With HSE06 hybrid DFT, we obtain for YAuOTe (Cmme) a calculated least direct gap of 1.25 eV, a calculated band gap with spin-orbit coupling of 0.70 eV and a calculated least direct gap with spin-orbit coupling of 1.04 eV.
With r2SCAN meta-GGA, we obtain for Ac1 O6 Pu1 Zr1 (P-31c) a calculated least direct gap of 1.41 eV and a calculated band gap with spin-orbit coupling of 1.35 eV.
Calculations on matlockite-type NdOCl with HSE06 hybrid DFT (remark: 4f levels left out) yield a calculated least direct gap of 6.06 eV. In the lab, NdOCl (P4/nmm) shows a band gap of 4.57 eV (nanostructure).
With r2SCAN+rVV10, we obtain for C22H13BrO3 (P-1) a calculated least direct gap of 1.79 eV.
Calculations on Ba1 Pb2 Rb2 S4 (C2/m) with HSE06 hybrid DFT yield a calculated least direct gap of 1.88 eV, a calculated band gap with spin-orbit coupling of 1.71 eV and a calculated least direct gap with spin-orbit coupling of 1.73 eV.
Calculations on Cr2 Ni1 S4 (Fd-3m) with HSE06 hybrid DFT yield a calculated least direct gap of 0.62 eV.
With HSE06 hybrid DFT, we obtain for Cs1 K1 S2 Se1 Sn1 (C2/m) a calculated least direct gap of 3.17 eV, a calculated band gap with spin-orbit coupling of 3.00 eV and a calculated least direct gap with spin-orbit coupling of 3.10 eV.
Calculations on Rb2K2OCl2 (I4/mmm) with r2SCAN+rVV10 yield a calculated least direct gap of 1.16 eV.
With HSE06 hybrid DFT, we obtain for Cs1 F6 H1 Rh1 (P-1) a calculated least direct gap of 2.60 eV.
With HSE06 hybrid DFT, we obtain for KSb(CO3)2 (C2/c) a calculated least direct gap of 5.87 eV, a calculated band gap with spin-orbit coupling of 5.75 eV and a calculated least direct gap with spin-orbit coupling of 5.79 eV.
Calculations on CsRbTe5 (Cm) with HSE06 hybrid DFT yield a calculated least direct gap of 1.23 eV, a calculated band gap with spin-orbit coupling of 0.86 eV and a calculated least direct gap with spin-orbit coupling of 1.16 eV.
Calculations on Al1 O24 P6 Ta3 (R3) with HSE06 hybrid DFT yield a calculated least direct gap of 5.40 eV, a calculated band gap with spin-orbit coupling of 5.30 eV and a calculated least direct gap with spin-orbit coupling of 5.33 eV.
Calculations on Pt2 S7 Y2 (Fd-3m) with HSE06 hybrid DFT yield a calculated least direct gap of 1.14 eV, a calculated band gap with spin-orbit coupling of 1.06 eV and a calculated least direct gap with spin-orbit coupling of 1.06 eV.
Calculations on H8 K5 Rb3 (R-3m) with HSE06 hybrid DFT yield a calculated least direct gap of 3.99 eV and a calculated band gap with spin-orbit coupling of 3.99 eV.
Calculations on Ca1 N2 Si1 (I-42d) with HSE06 hybrid DFT yield a calculated least direct gap of 5.58 eV and a calculated band gap with spin-orbit coupling of 5.40 eV. In experiments on Ca1 N2 Si1 (orthorhombic, Pbca), the optical gap is 4.16 eV (approximate value, diffuse reflection spectrum).
With GW (G₀W₀@r2SCAN), we obtain for Cs2 P2 Si1 (Ibam) a calculated least direct gap of 2.83 eV, a quasiparticle weight at valence top of 0.76, a quasiparticle weight at conduction bottom of 0.79, a calculated band gap with spin-orbit coupling of 2.56 eV and a calculated least direct gap with spin-orbit coupling of 2.83 eV.
Calculations on Ga1 K3 Se3 (P2_1/c) with HSE06 hybrid DFT yield a calculated least direct gap of 3.36 eV and a calculated band gap with spin-orbit coupling of 3.23 eV.
With HSE06 hybrid DFT, we obtain for H1 Sb1 (C2/m) a calculated least direct gap of 2.36 eV, a calculated band gap with spin-orbit coupling of 1.45 eV and a calculated least direct gap with spin-orbit coupling of 1.97 eV.
With HSE06 hybrid DFT, we obtain for Ge3 Li3 P7 (P2_1/m) a calculated least direct gap of 1.47 eV and a calculated band gap with spin-orbit coupling of 1.32 eV.
Calculations on Br4 O1 Rb6 (R-3c) with HSE06 hybrid DFT yield a calculated least direct gap of 2.86 eV and a calculated band gap with spin-orbit coupling of 2.86 eV.
With r2SCAN meta-GGA, we obtain for Cu6 In1 Na1 O8 (Pm-3) a calculated least direct gap of 0.54 eV.
Calculations on Cs2 F3 K1 (Immm) with HSE06 hybrid DFT yield a calculated least direct gap of 7.40 eV and a calculated band gap with spin-orbit coupling of 7.39 eV.
With HSE06 hybrid DFT, we obtain for LiCaCrF6 (P-31c) a calculated least direct gap of 6.06 eV.
With r2SCAN+rVV10, we obtain for Cs1 Nb1 Se3 (Cmc2_1) a calculated least direct gap of 0.16 eV.
Calculations on Ca1 Mn2 O4 (Fddd) with HSE06 hybrid DFT yield a calculated least direct gap of 3.58 eV.
With HSE06 hybrid DFT, we obtain for ZnScInF6 (P312) a calculated least direct gap of 5.06 eV and a calculated band gap with spin-orbit coupling of 4.88 eV.
Calculations on Hg1 Li2 Se4 Sn1 (I-42m) with HSE06 hybrid DFT yield a calculated least direct gap of 1.78 eV, a calculated band gap with spin-orbit coupling of 1.64 eV and a calculated least direct gap with spin-orbit coupling of 1.64 eV. Measurements on Hg1 Li2 Se4 Sn1 (Pmn21) find a band gap of 1.93 eV (single crystal).
Calculations on Br6 K1 La1 Sr1 (P-31c) with r2SCAN+rVV10 yield a calculated least direct gap of 4.46 eV.
Calculations on Al1 Bi3 S6 (Cmc2_1) with HSE06 hybrid DFT yield a calculated least direct gap of 2.36 eV, a calculated band gap with spin-orbit coupling of 1.54 eV and a calculated least direct gap with spin-orbit coupling of 1.69 eV.
With HSE06 hybrid DFT, we obtain for O3 Pb1 Ti1 (C2/m) a calculated least direct gap of 3.75 eV, a calculated band gap with spin-orbit coupling of 3.24 eV and a calculated least direct gap with spin-orbit coupling of 3.56 eV.
Calculations on TlSO2Br (Pmmn) with HSE06 hybrid DFT yield a calculated least direct gap of 2.68 eV, a calculated band gap with spin-orbit coupling of 2.62 eV and a calculated least direct gap with spin-orbit coupling of 2.65 eV.
Calculations on Cs4 Li1 Np3 O12 (Immm) with r2SCAN meta-GGA yield a calculated least direct gap of 0.49 eV and a calculated band gap with spin-orbit coupling of 0.27 eV.